First-principles data

According to r2SCAN, the Al4Mo(100) surface (space group I4/m, tetragonal) (slab thickness = 6.5 Å) has a calculated band gap of 0.0 eV.
According to HSE12s, the Cl6NbRb(11-20) surface (space group R-3m, rhombohedral) (slab thickness = 4.8 Å) has a calculated band gap of 3.7 eV.
According to r2SCAN+SOC, the Ir3MoTi4(100) surface (space group I4/mmm, tetragonal) (slab thickness = 10.9 Å) has a calculated band gap of 0.0 eV.
According to r2SCAN+D3(BJ), MoNTa (space group Cm, monoclinic) has a calculated band gap of 0.0 eV.
According to HISS, lanthanum(III) iodide (space group Cmcm, orthorhombic) has a calculated band gap of 3.0 eV. Experiment gives it a band gap of 3.3 eV.
At the PBEsol+DMFT level, a (100) slab of As5Sc4Ti (≈8-Å-thick layer, film plane {310} in the underlying cubic frame, outermost Sc exchanged for Hf) shows a calculated band gap of 0.0 eV.
According to GW (G0W0 from PBEsol), an ultrathin sheet of ClLiO2 (space group P42/ncm, tetragonal) (1L) (remark: doubtful) has a calculated band gap of 7.3 eV.
At the GW (G0W0 from PBEsol) level, the GeHgK2Se4(100) surface (space group I-42m, tetragonal) (slab thickness = 7.9 Å) shows a calculated band gap of 3.8 eV.
According to vdW-DF2, the MgRu2Sc3(110) surface (space group P4/mmm, tetragonal) (slab thickness = 6.8 Å) has a calculated band gap of 0.0 eV.
According to r2SCAN+SOC, the (100) surface of LaRhPF (space group P4/nmm) (5.8 Å film) has a calculated band gap of 0.0 eV.
According to HISS, AgCu4IrNi (space group Cm, monoclinic) has a calculated band gap of 0.0 eV.
According to PBEsol, the AgBiNi3Sn2(010) surface (space group Cm, monoclinic) (slab thickness = 10.4 Å) has a calculated band gap of 0.0 eV.
According to HSE06, a (100) slab of C5Ta2Zr3 (t_film ≈ 14 Å, surface ∥ parent {211}_cubic) has a calculated band gap of 0.0 eV.
According to r2SCAN, HfCu2 (space group I4/mmm) has a calculated band gap of 0.0 eV.
According to HSE03, the (100) surface of GaTaO4 (space group C2/m) (6.0 Å film) has a calculated band gap of 2.8 eV. Experimentally, bulk GaTaO4 (P2/c) has a band gap of 4.61 eV (powder, diffuse reflectance).
According to HSE06, the (11-20) surface of LiInSe2 (space group R-3m) (11.7 Å film) has a calculated band gap of 2.1 eV. In experiments on bulk LiInSe2 (Pna21), the band gap is 2.86 eV.